Computed values

1. B6N5As (R32): rev-vdW-DF2 V/N 11 Å^3/atom
2. Pt₄S₃Se₃Te₂ (#6): PBE+D3(BJ) V/N 21 Å^3/atom
3. GeSc₄Te₇ (#164): rev-vdW-DF2 V/N 29 Å^3/atom
4. CMoTi (#119), -1% (001) biaxial strain: PET-OMat-S (machine-learned potential) V/N 13 Å^3/atom
5. Mn₃O₆Te (#148), +1% uniaxial strain parallel to [11-20]: PBEsol V/N 12 Å^3/atom; vs experiment: unstrained Mn3O6Te (R-3): volume = 12.11 Å³/atom (293 K, diffraction)
6. C15 W₂Zr, +2.4% uniaxial strain parallel to [111]: PET-MAD-S 1.6 (machine-learned potential) V/N 19 Å^3/atom; vs experiment: unstrained W2Zr (Fd-3m): volume = 18.51 Å³/atom (diffraction)
7. ordered W₀.₅Mo₀.₅Se₂ (#51): r²SCAN+D3(BJ) V/N 21 Å^3/atom
8. ordered RuGe₀.₇₅Si₀.₂₅ (#146), -1% (0001) biaxial strain: PBE V/N 14 Å^3/atom
9. InGaN2 (P3m1), -3% biaxial strain in the (11-20) plane: PET-OMAD-S (machine-learned potential) V/N 13 Å^3/atom
10. BrCl₂K₃ (#139): PBE V/N 34 Å^3/atom
11. CNTi₂ (#164), +0.75% uniaxial strain parallel to [0001]: GFN1-xTB (tight binding) V/N 10 Å^3/atom
12. V6BiN2 (P312): PET-OMAD-S (machine-learned potential) V/N 13 Å^3/atom
13. Mg3Cd5 (P3m1), +1.5% uniaxial strain along [1-100]: MACE-MPA-0 (machine-learned potential) V/N 23 Å^3/atom
14. alpha-AlF3 (R-3c): PBE V/N 12 Å^3/atom; vs experiment: volume = 10.92 Å³/atom (diffraction)
15. Pb₃SeTe₂ (#164), external pressure of 3 GPa: PBE V/N 31 Å^3/atom
16. full-Heusler AlFe₂V: SevenNet-l3i5 (machine-learned potential) V/N 12 Å^3/atom
17. Co₂Pd (#71): PBEsol V/N 12 Å^3/atom
18. L12 Cu₃Fe: LDA (remark: not the ground state) V/N 11 Å^3/atom
19. wurtzite GaSb (#186): r2SCAN V/N 29 Å^3/atom
20. cubic PbTiO3 (Pm-3m): revPBE V/N 13 Å^3/atom; vs experiment: PbTiO3 (P4mm): volume = 12.62 Å³/atom (298 K, diffraction)
21. Cr₂F₅ (#15), -2.25% uniaxial strain parallel to [010]: PBE V/N 13 Å^3/atom; vs experiment: unstrained Cr2F5 (C2/c): volume = 12.87 Å³/atom (diffraction)
22. O₆ReW (#123): PBEsol V/N 14 Å^3/atom
23. ordered MoS₀.₅Se₁.₅ (#164), ordered P-3m1 structure with 5% unlike-atom pairs: PBE+D3(BJ) V/N 19 Å^3/atom
24. Te (#221), +1.5% (110) biaxial strain: PBE V/N 33 Å^3/atom; vs experiment: unstrained Te (P3121): volume = 34.00 Å³/atom (diffraction)